First-principles data

[LDA] GaP (gallium monophosphide) (R-3m, rhombohedral), (0001) facet, d_slab = 6.3 Å: surface energy per unit area = 1.11 J/m² [expt.: GaP (F-43m): surface energy 2.6 J/m² (single crystal, (100) face, indentation bend fracture)]
[GFN1-xTB (tight binding)] CSi7 (P-4m2, tetragonal), P_C, 1 out of 4: average DOS within approximately ±0.4 eV of the Fermi level = 0.122 states/eV per atom
[rigid-ion Morse (force field)] tausonite (strontium titanium trioxide): atomic volume = 12.1 Å^3/atom [expt.: volume 11.85 Å³/atom (diffraction)]
[PBE0@PBE] GaB2As3 (Imm2, orthorhombic), (100) facet, d_slab = 3.6 Å: theoretical Eg = 2.92 eV
[HSE06@PBE] MoSTe (Cm, monoclinic), two-dimensional structure, 3-layer: theoretical lowest direct band-gap energy E_dir = 1.064 eV
[PBE0@PBE] NaGaSe2 (I4/mcm, tetragonal), (101) facet, d_slab = 7.4 Å: theoretical Eg = 3.53 eV
[PBE] RuFeS4 (P2/m), neutral Fe-on-Ru antisite, under +1.5% of biaxial strain in the (010) plane (on the ordered crystal's own axes), 24-atom cell: theoretical largest eigenvalue gap in the neighborhood of the Fermi level = 0.743 eV, theoretical HOMO-LUMO energy gap ΔEHL = 0.743 eV
[PBEsol] PtNi3Si4 (Amm2, orthorhombic), v_Si^0 (6-fold site), periodic cell with 32 atoms: average DOS within approximately ±0.4 eV of the Fermi level = 0.216 states/eV per atom
[PBE] Zn3PbSn2P6 (P-4m2, tetragonal), P_i^0, periodic cell with 24 atoms: maximum change in position of a host atom = 1.671 angstrom
[SevenNet-l3i5+D3(BJ) (machine-learned potential)] SiSe2 (silicon(IV) selenide) (I-42d, tetragonal): GH = 17.41 GPa, E_VRH = 42.62 GPa, single-crystal elastic constant C11 = 45.29 GPa, single-crystal elastic constant C12 = 5.34 GPa, single-crystal elastic constant C13 = 23.33 GPa, single-crystal elastic constant C33 = 43.00 GPa
[PBE] In3P2As (P3m1, trigonal), Se_P (site 2 of 2), with 25% selenium: unit-cell parameter a = 4.325 angstrom, cell parameter along the c axis = 10.63 angstrom, mean dopant–neighbour distance over the 4 closest atoms = 2.757 angstrom, relative change in volume per atom = 5.178 %
[MACE-MPA-0 (machine-learned potential)] CaZnCu4O6 (Pmm2): formation energy per atom = -1.20 eV per atom
[r2SCAN] Sr3SeTe2 (P-6m2), neutral Sr vacancy (next to 3 Se and 3 Te), 24-atom cell: mean outward displacement of first-shell atoms from the defect site = 0.117 angstrom, maximum change in position of a host atom = 0.518 angstrom
[GFN1-xTB (tight binding)] InGa3Al4P6As2 (Cm, monoclinic): GH = 32.97 GPa, E_VRH = 85.25 GPa, Γ-point frequency of the computational cell's topmost phonon branch = 388.0 cm-1, ν (Hill average) = 0.293, estimated Vickers hardness (empirical correlation) = 4.979 GPa, longitudinal acoustic velocity (polycrystalline average) = 5.619 km/s
[MACE-MPA-0 (machine-learned potential)] TiNbGe2 (Cmmm, orthorhombic) (remark: without LO-TO splitting): highest Γ-point phonon frequency = 254 cm-1
[PBE] Ir2Cu (I4/mcm, tetragonal), (101) facet, d_slab = 3.5 Å: average DOS within approximately ±0.2 eV of the Fermi level = 1.037 states/eV per atom